Within DFT-LDA, cubic TaNi2Ga (Fm-3m, No. 225) is found to have a volume of 12.5 Å³/atom. In the lab, it shows a volume of 13.05 Å³/atom (diffraction). Within rSCAN, orthorhombic Ca2ScC3 (Immm, No. 71) is found to have a volume of 16.8 Å³/atom. rhombohedral ordered GaAs0.25Sb0.75 (R3m, No. 160) was studied in GGA-PBEsol, where its volume equals 27.1 Å³/atom. monoclinic Cs5F4Cl (C2/m, No. 12) was studied in PET-MAD-S 1.6 (machine-learned potential), where its volume equals 29.9 Å³/atom. Within DFT-LDA, tetragonal GeSi2 (I-4m2, No. 119) (+2.4% uniaxial strain along [001]) is found to have a volume of 20.7 Å³/atom. monoclinic InGa2AlN2As2 (Pm, No. 6) (at 4 GPa) was studied in HSE06 hybrid DFT, where its volume equals 16.7 Å³/atom. wakefieldite (yttrium orthovanadate) was studied in r2SCAN meta-GGA, where its volume equals 13.3 Å³/atom. Experimentally, YVO4 (I41/amd) has a volume of 13.28 Å³/atom (diffraction). Within r2SCAN meta-GGA, hexagonal rubidium chloride (P63/mmc, No. 194) is found to have a volume of 36.1 Å³/atom. Experimentally, RbCl (Fm-3m) has a volume of 35.63 Å³/atom (diffraction). rock-salt cesium fluoride (+0.75% biaxial strain in the (001) plane) was studied in PET-MAD-S 1.6 (machine-learned potential), where its volume equals 27.6 Å³/atom. As measured, unstrained CsF (Fm-3m) has a volume of 27.11 Å³/atom (diffraction). Within r²SCAN+SOC, Ag2HgGeS2Te2 (Fmm2) is found to have a volume of 27.6 Å³/atom. monoclinic InAt3 (C2/m, No. 12) was studied in BEEF-vdW, where its volume equals 49.8 Å³/atom. rhombohedral ZrHgSe2 (R3m, No. 160) was studied in PET-MAD-S 1.6 (machine-learned potential), where its volume equals 29.1 Å³/atom. C49-titanium disilicide (+2% biaxial strain in the (100) plane) was studied in GGA-PBEsol, where its volume equals 14.3 Å³/atom. Experimentally, unstrained TiSi2 (Fddd) has a volume of 14.14 Å³/atom (diffraction). AuSnSb2 (Cmmm) was studied in GGA-PBEsol, where its volume equals 25.2 Å³/atom. Within HSE06 hybrid DFT, tetragonal ruthenium diselenide (P42/mnm, No. 136) is found to have a volume of 19.8 Å³/atom. Experiment gives RuSe2 (Pa-3) a volume of 17.42 Å³/atom (diffraction). trigonal Zr2S (P-3m1, No. 164) was studied in PET-OMat-S (machine-learned potential), where its volume equals 20.3 Å³/atom. rhombohedral Mg3Cu3Ge (R-3m, No. 166) was studied in HSE06 hybrid DFT, where its volume equals 16.9 Å³/atom. Within HSE06 hybrid DFT, 3C-silicon carbide (F-43m, No. 216) is found to have a volume of 10.3 Å³/atom. In the lab, it shows a volume of 10.35 Å³/atom (diffraction). Within PET-OMAD-S (machine-learned potential), Ge3Si2 (R-3m) (+1.5% biaxial strain in the (0001) plane) is found to have a volume of 22.0 Å³/atom. Within HSE06 hybrid DFT, tetragonal lithium tetraiodoaluminate (I-4, No. 82) is found to have a volume of 43.5 Å³/atom. Within GGA-PBEsol, tetragonal KMgBi (P4/nmm, No. 129) (at 2 GPa) is found to have a volume of 30.6 Å³/atom. rhombohedral YZnPO (R-3m, No. 166) was studied in PET-MAD-S 1.6+D3(BJ) (machine-learned potential), where its volume equals 16.1 Å³/atom. Within PET-MAD-S 1.6 (machine-learned potential), TlNaAg2Se2 (P-3m1) is found to have a volume of 24.5 Å³/atom. trigonal strontium arsenide (P-3m1, No. 164) was studied in GGA-PBEsol, where its volume equals 31.6 Å³/atom. orthorhombic CaSnZnSb2 (Cmc21, No. 36) was studied in PET-MAD-S 1.6 (machine-learned potential) (remark: doubtful: it relaxed to a cell whose proportions differ from the given one's by over 8%), where its volume equals 28.0 Å³/atom. monoclinic ordered Sn0.75Ge0.25Se2 (C2, No. 5) was studied in WC, where its volume equals 30.1 Å³/atom. monoclinic ordered PtSi1.5Ge0.5 (Pm, No. 6) was studied in vdW-DF3-opt2, where its volume equals 16.5 Å³/atom. D019 Fe3Ga (P63/mmc, No. 194) (-1.6% biaxial strain in the (10-10) plane) was studied in r2SCAN meta-GGA, where its volume equals 12.1 Å³/atom. Experiment gives unstrained Fe3Ga (Pm-3m) a volume of 12.67 Å³/atom (diffraction). Within optB88-vdW, rhombohedral H6O2ICl (R3m, No. 160) (remark: doubtful: it relaxed to a cell whose proportions differ from the given one's by over 8%) is found to have a volume of 12.8 Å³/atom. cubic NiRhAl2 (Fm-3m, No. 225) was studied in HSE12s, where its volume equals 12.5 Å³/atom. Within GGA-PBEsol, HfSiGe2O8 (Pmmm) is found to have a volume of 9.9 Å³/atom. Within r2SCAN meta-GGA, cubic Hf2RuRh (Fm-3m, No. 225) is found to have a volume of 17.0 Å³/atom.